Calculations on Sc2O3 [C2/m, #12] with SOGGA11 (remark: doubtful) yield an average electron effective mass of 3.02 m₀.

With WC, we obtain for HfZrO4 [I41/a, #88] (+1% (001) biaxial strain, out-of-plane dimension fixed) a calculated minimum direct band gap of 4.170 eV.

With DFT (r2SCAN), we obtain for TiTa5Ge3 [R3] (-0.8% biaxial strain in the (0001) plane) a volume of 18 Å³/atom.

Calculations on ZrMn2 [Fd-3m, #227] with MS2 yield a ΔEf of -0.1 eV atom⁻¹. In experiments on ZrMn2 (P63/mmc), the formation enthalpy is -74.1 kJ/mol (powder, high-temperature direct synthesis calorimetry).